Calculated properties

compound	symmetry	case	method	result	measured
Ag1 Ti1	No. 164	superlattice with a 2 + 2 repeat	PET-OMat-S (machine-learned potential)	mean atomic volume 17.6 Å3/atom	Ag1 Ti1 (P4/mmm): volume 17.17 Å³/atom (diffraction)
Nb2WSi6	C222	on the lattice of V2WSi6	rSCAN	density of states within about 0.2 eV of the Fermi energy 0.283 states/eV per atom	-